When Hf4CN3 (Pm-3m, No. 221) is calculated with MACE-MPA-0 (machine-learned potential), the B_0 is 303 GPa.
We ran r²SCAN+SOC on B2 ruthenium aluminide and found that its atomic volume is 13.3 A^3/atom. Measurements on it find a volume of 13.39 Å³/atom (diffraction).